Relaxed structures from a DFT study of Ba on Ga's site in GaSb (F-43m)

They can include metastable forms and reference structures, such as a clean host or a free molecule. Learned potentials proposed many of the starting structures, and made any amorphous part.

A periodic cell (BaGa26Sb27, charge -1), relaxed in DD-RSH-CAM:
54
Lattice="9.157 0 -9.157 0 9.157 -9.157 9.157 9.157 0" pbc="T T T"
Sb 10.484 10.556 -17.03
Sb 13.692 13.743 -16.793
Sb 16.626 16.898 -16.566
Ga 12.119 9.319 -15.341
Ga 9.055 6.2 -15.169
Ga 15.254 12.267 -15.24
Sb 10.686 13.584 -13.913
Sb 13.746 10.681 -13.754
Sb 10.682 7.73 -13.74
Sb 7.63 10.799 -13.686
Sb 16.771 13.768 -13.67
Sb 13.732 16.91 -13.746
Ga 6.064 6.149 -12.208
Ga 12.198 6.227 -12.167
Ga 9.139 9.213 -12.193
Ga 12.24 12.221 -12.229
Ga 9.092 3.102 -12.125
Ga 15.331 9.334 -12.113
Sb 11.612 15.848 -11.614
Sb 10.696 4.64 -10.67
Sb 7.615 7.669 -10.682
Sb 13.77 7.731 -10.651
Sb 10.682 10.742 -10.673
Sb 4.551 10.759 -10.65
Sb 13.846 13.642 -10.65
Sb 7.611 13.842 -10.606
Sb 16.955 10.678 -10.5
Ba 9.488 17.187 -9.757
Ga 6.086 9.194 -9.161
Ga 6.196 3.023 -9.12
Ga 12.125 3.047 -9.086
Ga 3.141 6.01 -9.12
Ga 9.159 6.154 -9.149
Ga 12.207 9.22 -9.127
Ga 9.147 12.25 -9.137
Ga 15.224 6.206 -9.027
Sb 7.626 4.652 -7.601
Sb 4.537 7.695 -7.622
Sb 10.688 7.676 -7.609
Sb 7.614 10.718 -7.614
Sb 13.681 10.81 -7.606
Sb 10.586 13.85 -7.587
Ga 9.147 2.947 -6.256
Ga 2.999 3.173 -6.063
Ga 12.231 6.135 -6.095
Ga 6.101 6.192 -6.075
Ga 9.165 9.201 -6.079
Ga 6.017 0.19 -6.012
Sb 4.557 4.685 -4.544
Sb 7.645 7.703 -4.508
Sb 10.629 10.783 -4.54
Ga 9.152 5.93 -3.224
Ga 3.002 0.086 -3.025
Ga 6.079 3.158 -3.005
